DFT results

hafnium titanium telluride HfTiTe$_4$ (P2/m, #10)
functional: r2SCAN+D3(BJ)
mass per unit volume: 7.084 g/cc
⟨d$_{NN}$⟩: 2.801 Å
a: 6.626 Å
b-axis length: 3.876 Å
cell parameter along the c axis: 6.725 Å
cell angle beta (conventional cell): 90.06 deg
experiment: c = 6.578 Å (X-ray diffraction, on the paper's own axes)

Nb2Cd3Ir3 (R-3m), 2 + 2 superlattice
functional: r2SCAN
mass per unit volume: 13.42 g/cc
⟨d$_{NN}$⟩: 2.726 Å
a: 5.746 Å
cell parameter along the c axis: 28.55 Å
average bond length from Ir to its 12 closest atoms: 2.831 Å
average bond length from Cd to its 12 closest atoms: 2.948 Å

InGaBiAs (P-4m2), 2 + 2 superlattice
functional: r2SCAN
mass per unit volume: 6.450 g/cc
⟨d$_{NN}$⟩: 2.638 Å
a: 4.381 Å
cell parameter along the c axis: 12.57 Å
average bond length from In to its 4 closest atoms: 2.762 Å
average bond length from Ga to its 4 closest atoms: 2.637 Å

Ti-Ga-Cu-Zn compound Ti$_4$GaCuZn$_6$ (P2/m, #10), 1/1 superlattice
functional: r2SCAN
mass per unit volume: 6.768 g/cc
⟨d$_{NN}$⟩: 2.610 Å
a: 4.999 Å
b-axis length: 4.986 Å
cell parameter along the c axis: 7.058 Å
cell angle beta (conventional cell): 90.36 deg

mercury zinc cadmium sulfide Hg$_2$ZnCdS$_4$ (Cm, #8), 1/1 superlattice
functional: HSE06
mass per unit volume: 6.049 g/cc
⟨d$_{NN}$⟩: 2.454 Å
a: 13.60 Å
b-axis length: 4.082 Å
cell parameter along the c axis: 7.096 Å
cell angle beta (conventional cell): 99.78 deg

LaNbVSi$_2$C (P4/mmm, #123), 2/2 superlattice
functional: r2SCAN
mass per unit volume: 5.829 g/cc
⟨d$_{NN}$⟩: 2.330 Å
a: 4.203 Å
cell parameter along the c axis: 22.64 Å
average bond length from V to its 2 closest atoms: 2.102 Å
average bond length from Nb to its 2 closest atoms: 2.107 Å

GdLuTi4Ir4 (P4/nmm), 2 + 2 superlattice
functional: PBEsol
mass per unit volume: 11.49 g/cc
⟨d$_{NN}$⟩: 2.653 Å
a: 4.183 Å
cell parameter along the c axis: 21.35 Å
average bond length from Lu to its 16 closest atoms: 3.294 Å
average bond length from Gd to its 16 closest atoms: 3.316 Å

Ir-Rh-Co compound IrRhCo$_8$ (P2$_1$/m, #11), 2/2 superlattice
functional: PBEsol
mass per unit volume: 11.38 g/cc
⟨d$_{NN}$⟩: 2.439 Å
a: 6.134 Å
b-axis length: 2.543 Å
cell parameter along the c axis: 14.53 Å
cell angle beta (conventional cell): 99.17 deg

Hf-Ni-Ag-Hg compound Hf$_2$Ni$_8$AgHg (P$\bar{4}$m2, #115), 1/1 superlattice
functional: r2SCAN
mass per unit volume: 12.08 g/cc
⟨d$_{NN}$⟩: 2.520 Å
a: 4.797 Å
cell parameter along the c axis: 6.779 Å
average bond length from Hg to its 16 closest atoms: 2.852 Å
average bond length from Ag to its 16 closest atoms: 2.833 Å

Ta-Pd compound TaPd$_5$ (C2/m, #12)
functional: r2SCAN
mass per unit volume: 13.05 g/cc
⟨d$_{NN}$⟩: 2.726 Å
a: 8.884 Å
b-axis length: 3.845 Å
cell parameter along the c axis: 5.606 Å
cell angle beta (conventional cell): 108.6 deg

monoclinic TaCdZnN₃ (Cm, monoclinic), (2,2) superlattice
functional: r2SCAN
mass per unit volume: 7.897 g/cc
⟨d$_{NN}$⟩: 1.997 Å
a: 5.929 Å
b-axis length: 10.16 Å
cell parameter along the c axis: 11.19 Å
cell angle beta (conventional cell): 90.36 deg

Ca-Pt-Al-Cd compound Ca$_4$Pt$_4$AlCd (Pmmn, #59), 2/2 superlattice
functional: r2SCAN
mass per unit volume: 8.192 g/cc
⟨d$_{NN}$⟩: 2.784 Å
a: 4.235 Å
b-axis length: 8.824 Å
cell parameter along the c axis: 11.72 Å
average bond length from Al to its 4 closest atoms: 2.550 Å